{"compound": "La3TiSb5", "space_group": "P63/mcm", "method": "r2SCAN meta-GGA", "near-Fermi-level density of states (DOS, window half-width ≈ 0.4 eV) [states/eV per atom]": 0.315}
{"compound": "Ta2PdS6", "space_group": "C2/m", "system": "C substituting for S (site 3 of 3), 1 in 18", "method": "r2SCAN+rVV10", "remark": "doubtful: it includes the strain energy of another functional's geometry", "ΔE_sub [eV]": 4.14}
{"compound": "(001) indium(III) phosphide surface", "space_group": "P42/mnm, tetragonal", "system": "slab thickness = 18.7 Å", "method": "HISS", "E_vac − E_VBM [eV]": 5.79, "lab value": "InP (phase not stated): ionisation energy 5.69 eV (photothreshold)"}
{"compound": "(010) TmSeO3Cl surface", "space_group": "Pnma, orthorhombic", "system": "slab thickness = 6.9 Å", "method": "HISS", "E_vac − E_VBM [eV]": 8.76}
{"compound": "Sr2Rh", "space_group": "Fm-3m", "system": "(311) surface, 10.9 Å film", "method": "r2SCAN meta-GGA", "remark": "doubtful: the cells may differ in a second way, such as a distortion that only some of them made, so their differences needn't come from the stated change", "workfunction [eV]": 2.47}
{"compound": "Ir-Pt compound IrPt3", "space_group": "P4/nmm, tetragonal", "method": "DFT (PBEsol)", "unit-cell parameter a [Å]": 2.745, "unit-cell edge length c [Å]": 15.70, "volumetric mass density [g cm⁻³]": 21.82, "average nearest-neighbor distance [Å]": 2.722, "minimum interatomic distance [Å]": 2.654}
{"compound": "(11-20) GeSi6C surface", "space_group": "R3m, rhombohedral", "system": "slab thickness = 3.7 Å", "method": "HSE06 hybrid DFT", "calculated smallest valence-to-conduction band gap at the same k-point [eV]": 1.297}
{"compound": "Cs2Rh2NiS4 (cesium rhodium nickel sulfide)", "space_group": "Fmmm, orthorhombic", "system": "(110) face, slab thickness = 7.6 Å", "method": "HSE03", "largest local magnetic moment (spin contribution) [Bohr magnetons]": 0.573}
{"compound": "HfSi2C3", "space_group": "Imm2, orthorhombic", "system": "point defect Lu_Hf, 1 in every 9 substituted", "method": "DFT (PBEsol)", "ΔE_sub [eV]": 1.24}
{"compound": "Rb2CoNi2S4 (rubidium cobalt nickel sulfide)", "space_group": "Fmmm, orthorhombic", "system": "point defect Ni_Co^{0}, 36-atom cell, chemical potentials of the pure elements", "method": "HSE06 hybrid DFT", "remark": "doubtful: it includes the strain energy of another functional's geometry", "E_f [eV]": -0.23}
{"compound": "BaYZn2Ge2 (barium yttrium zinc germanide)", "space_group": "P63/mmc, hexagonal", "system": "point defect Al_Zn, 1 in every 12 substituted", "method": "DFT (PBEsol)", "near-Fermi-level density of states (DOS, window half-width ≈ 0.4 eV) [states/eV per atom]": 0.514}
{"compound": "SnO2", "space_group": "P6222", "method": "HSE06 hybrid DFT", "calculated VBM–CBM gap [eV]": 3.78, "lab value": "SnO2 (tetragonal, P42/mnm): band gap 3.6 eV"}
{"compound": "SrCuO2 (strontium copper oxide)", "space_group": "Cmcm, orthorhombic", "system": "(100) face, slab thickness = 7.2 Å", "method": "HSE06 hybrid DFT", "calculated VBM–CBM gap [eV]": 0.00, "lab value": "bulk SrCuO2 (Cmcm): band gap 1.42 eV (single crystal, 300 K, polarized absorption)"}
{"compound": "L12 PdCu3", "system": "vanadium replacing Cu, 1 in every 24 substituted", "method": "r2SCAN meta-GGA", "unit-cell parameter a [Å]": 3.680, "average distance from the dopant site to its 12 nearest neighbors [Å]": 2.614, "lattice volume change on a per-atom basis [%]": 0.646}
{"compound": "ZnCdGe2P2As2", "space_group": "C2", "method": "DFT (PBEsol)", "bulk modulus K [GPa]": 72}
{"compound": "ReAgF6 (rhenium silver fluoride)", "space_group": "R-3, rhombohedral", "system": "point defect Fe_Re, 1 in every 4 substituted", "method": "DFT (PBEsol)", "near-Fermi-level density of states (DOS, window half-width ≈ 0.4 eV) [states/eV per atom]": 0.421, "spin polarization around the Fermi energy [%]": 97.74, "M_tot per cell [Bohr magnetons]": 9}
{"compound": "RuPt5Pd4", "space_group": "P4/mmm", "system": "(110) surface, 7.7 Å film", "method": "DFT (PBEsol)", "workfunction [eV]": 5.43}
{"compound": "(001) nickel germanide surface", "space_group": "P4/nmm, tetragonal", "system": "slab thickness = 19.2 Å", "method": "PET-OMat-S (machine-learned potential)", "γ_surf [J/m²]": 1.00}
{"compound": "MgLa2FeO6", "space_group": "R-3", "system": "neutral Fe vacancy, 40-atom cell, from the pure elements", "method": "HSE06 hybrid DFT", "remark": "doubtful: it includes the strain energy of another functional's geometry", "E_f [eV]": 9.02}
{"compound": "CaMo2O4 (calcium molybdenum oxide)", "space_group": "Imma, orthorhombic", "system": "point defect Cr_Mo, 1 in every 8 substituted", "method": "r2SCAN+rVV10", "ΔE_sub [eV]": -1.56}
{"compound": "CaScSe2 (calcium scandium selenide)", "space_group": "R-3m, rhombohedral", "system": "(10-10) face, slab thickness = 6.8 Å", "method": "SOGGA", "remark": "doubtful: it includes the strain energy of another functional's geometry", "γ_surf [J/m²]": 1.17}
{"compound": "LaYAgCu", "space_group": "P4mm", "method": "HSE06 hybrid DFT", "remark": "doubtful: it includes the strain energy of another functional's geometry", "formation energy per atom [eV atom⁻¹]": -0.25}
{"compound": "CsCl-type H4NCl", "space_group": "P-43m, cubic", "method": "DFT (PBEsol)", "polycrystalline longitudinal sound velocity [km s⁻¹]": 5.438, "polycrystalline transverse sound velocity [km s⁻¹]": 3.036, "elastic Debye temperature θD [K]": 484.2, "lab value": "H4NCl (CsCl type, Pm-3m): Debye temperature 268 K (298 K, diffraction, X-ray Debye-Waller factors)"}
{"compound": "(11-20) rhombohedral barium cerate surface", "system": "slab thickness = 6.2 Å", "method": "r2SCAN meta-GGA", "average nearest-neighbor distance [Å]": 2.240, "slab thickness d between the centres of the outermost atoms [Å]": 5.005, "minimum interatomic distance [Å]": 2.029}